{"formula": "CaSr2", "sg": "I4/mmm, no. 139", "xc": "r²SCAN", "net magnetic moment μ [μ_B/atom]": 0.18}
{"formula": "Cs2PuP2O8", "sg": "P-3m1, no. 164", "xc": "r²SCAN", "net magnetic moment μ [μ_B/atom]": 0.00}
{"formula": "CoFeCrGe", "sg": "Imm2, no. 44", "lab value": "CoFeCrGe (F-43m): saturation moment per atom 0.7625 μB (polycrystal, 1.8 K, VSM)", "xc": "r²SCAN", "net magnetic moment μ [μ_B/atom]": 0.00}
{"formula": "Al3MgSc6", "sg": "P21/m, no. 11", "xc": "r²SCAN", "net magnetic moment μ [μ_B/atom]": 0.00}
{"formula": "Zr2MnIr", "sg": "P4/mmm", "xc": "r²SCAN", "net magnetic moment μ [μ_B/atom]": 0.54}
{"formula": "Gd2NF3", "sg": "C2/m", "xc": "r²SCAN", "net magnetic moment μ [μ_B/atom]": 0.00}
{"formula": "Fr2YbAgCl6", "sg": "Fm-3m", "xc": "r2SCAN+rVV10", "net magnetic moment μ [μ_B/atom]": 0.00}
{"formula": "Ir2RuCo", "sg": "P4/mmm, no. 123", "xc": "r²SCAN", "net magnetic moment μ [μ_B/atom]": 0.54}